1. In5GaAs3Sb3 (Pmm2), +1.5% (100) biaxial strain, out-of-plane dimension fixed: GGA-PBEsol reflectance R at λ = 589 nm 41.60 %, index of refraction at 589 nm 3.793, index of refraction at 193 nm 0.787, extinction coefficient κ (λ = 193 nm) 2.060
2. Ta2WGe2 (tantalum tungsten germanide) (P4/mbm), ε_biax = -1.5% in the (001) plane: r²SCAN cell volume per atom 15.8 Å^3/atom
3. SrGeSb2O8 (C2/m): DD-r2SCANH calculated band gap 4.58 eV
4. Fe3N (iron nitride) (P-6m2): GGA-PBEsol c11 416.7 GPa, c12 151.0 GPa, c13 147.0 GPa, c33 490.2 GPa, c44 97.84 GPa, polycrystalline Poisson's ratio ν (Hill average) 0.287; vs observed: Fe3N (ε, P6322): Poisson's ratio 0.32
5. AuCoO2 (P63/mmc): HSE calculated lowest direct bandgap 2.394 eV
6. intermetallic HfNb3Mo3Al (R3): HSE12s calculated band gap 0.00 eV
7. Mg6S2SeTe3 (P3m1): r²SCAN ρ 3.271 g/cm^3, avg. NN distance rNN 2.568 Å, cell parameter a 4.321 Å, cell parameter along the c axis 21.09 Å, mean distance d_avg of the 4 nearest atoms from the Mg site 2.650 Å
8. CaY2Au2AgIn3 (Cm): HISS (remark: doubtful: it includes the strain energy of another functional's geometry) ΔE relative to the Amm2 configuration -4.674 meV atom⁻¹
9. MgTiO3 (magnesium titanium oxide) (Cmcm), at the lattice parameters of MgSiO3: rigid-ion Morse (force field) bulk modulus B 331 GPa; vs observed: MgTiO3 (R-3): bulk modulus 161 GPa (single crystal, high-pressure single-crystal X-ray diffraction)
10. KNaCdSnS4 (I-4): GGA-PBEsol formation enthalpy -0.83 eV/atom
11. C14 Laves phase TaCo2, ε_biax = -0.5% in the (0001) plane: r²SCAN strain along the (0001) plane normal 0.370 %
12. MnSe (manganese selenide) (P63mc): HSE (remark: not the ground state) effective mass of electrons 0.14 mₑ
13. SnBiSe3 (tin bismuth selenide) (R-3): r2SCAN+D3(BJ) formation enthalpy -0.37 eV/atom
14. intermetallic TiAu4 (I4/m), ε_biax = +2% in the (001) plane: GGA-PBEsol ΔE vs. the undeformed cell 4.255 meV atom⁻¹, direction-averaged in-plane stress σip (positive for tension) 2.030 GPa
15. CrGaF6 (chromium gallium fluoride) (P-3): HSE total magnetic moment per atom 0.38 μB per atom
16. TaPt6Pb (Amm2): GGA-PBEsol DOS within ~0.4 eV of EF 0.525 states/eV per atom
17. ST12 Si: Tersoff (force field) bulk modulus B 53 GPa; vs observed: Si (diamond, Fd-3m): bulk modulus 98.8 GPa
18. intermetallic CoAu3 (I4/mmm): HSE (remark: not the ground state) DOS within ~0.2 eV of EF 0.298 states/eV per atom, spin polarization near EF -21.78 %, highest spin moment of any atom 2.523 μB
19. In2GaPAs2 (Imm2): r²SCAN softest optical mode frequency at q = 0 (negative if unstable) 56.36 1/cm
20. Cs2U2O7 (cesium uranium oxide) (C2/m), ε_biax = +2.25% in the (001) plane: GGA-PBEsol static k value 16.6
21. ZnGa2SnN4 (zinc gallium tin nitride) (Pm): DFT-LDA calculated lowest direct bandgap 0.520 eV
22. Ti6PtIn (Pm-3), at 1.5 GPa: r²SCAN calculated band gap 0.00 eV
23. C15 NbCo2, uniaxially strained by -1.2% along [111]: GGA-PBEsol DOS within ~0.2 eV of EF 1.565 states/eV per atom, ΔE vs. the undeformed cell 2.206 meV atom⁻¹, longitudinal stress in uniaxial tension (+) or compression (−) -4.705 GPa
24. AlB3NP3 (Pm): optB88-vdW DOS within ~0.2 eV of EF 0.073 states/eV per atom